ordered HgSe0.5Te0.5 (P3m1) / Stillinger-Weber (force field) / mean atomic volume: 30.8 Å3/atom
MnPdLaGe2 (I-4m2) / SevenNet-0 (machine-learned potential) / formation energy: -0.67 eV atom⁻¹
Ag, +0.8% uniaxial deformation along [111] / EAM (force field) / mean atomic volume: 17.2 Å3/atom; vs experiment: unstrained Ag (Fm-3m): volume = 17.05 Å³/atom (293 K, diffraction)
PbRhZrLi (F-43m) / rMS-RPBEl / calculated min. direct gap: 1.882 eV
ThNBr (P4/nmm), ε_biax = -1% in the (001) plane / LDA (remark: doubtful: it relaxed to a cell whose proportions differ from the given one's by over 8%) / lowest optical-branch frequency at the BZ center (negative for an imaginary mode): 87.44 cm^-1
litharge (PbO), uniaxially strained by +3% along [001], zero transverse strain / HSE06 / calculated min. direct gap: 3.136 eV; vs experiment: unstrained PbO (P4/nmm): smallest direct gap = 2.84 eV (300 K, optical absorption)
FeSn2 (P4/mmm) / AM05 / electronic DOS in a window of about ±0.4 eV centered on the Fermi energy: 0.855 states/eV per atom / spin polarization ratio near the Fermi energy: -48.10 % / largest atomic spin magnetic moment: 1.762 Bohr magnetons; vs experiment: FeSn2 (tetragonal, I4/mcm): ordered moment = 1.6 μB (for Fe, neutron diffraction)
ZnHg4Se2Te3 (R3m), -3% (11-20) biaxial strain, out-of-plane dimension fixed / GAM (remark: without LO-TO splitting) / highest Γ-point phonon frequency: 170 cm^-1